DFT results

LiMgBO3 (C2/c) | r²SCAN | ΔE_f: -2.71 eV per atom
Na2C2O4 (P2_1/c) | r²SCAN | ΔE_f: -1.65 eV per atom; vs experiment: formation enthalpy = -1323 kJ/mol (powder, 298.15 K, solution calorimetry)